According to LDA (VWN), hexagonal Mn3Ge has an electronic DOS in a window of about ±0.2 eV centered on the Fermi energy of 1.642 states/eV per atom, a spin polarization near the Fermi level of -18.64 % and a maximum local spin moment of 2.273 μ_B. As measured, it has an ordered moment of 2.2 μB (hexagonal, breathing kagome, for Mn, 10 K, polarized neutron diffraction). At the r²SCAN+D3(BJ) level, CuAgS in C2/m, #12 shows an electronic DOS in a window of about ±0.4 eV centered on the Fermi energy of 0.140 states/eV per atom and a frequency of the highest optical mode at Γ in the computed cell of 288.3 cm^-1. According to r2SCAN, YAu2Ge2 in I4/mmm, #139 has an a-axis lattice constant of 4.332 angstrom, a cell length c of 10.53 angstrom, a density ρ of 10.55 g/cm3, an average nearest-neighbour interatomic distance of 2.655 angstrom, a shortest Ge nearest-neighbour distance of 2.393 angstrom and a largest Ge–ligand distance in the first coordination shell of 2.599 angstrom. According to HSE06, Rh4Sn7Pb in P-43m, #215 has a bulk modulus K of 114 GPa.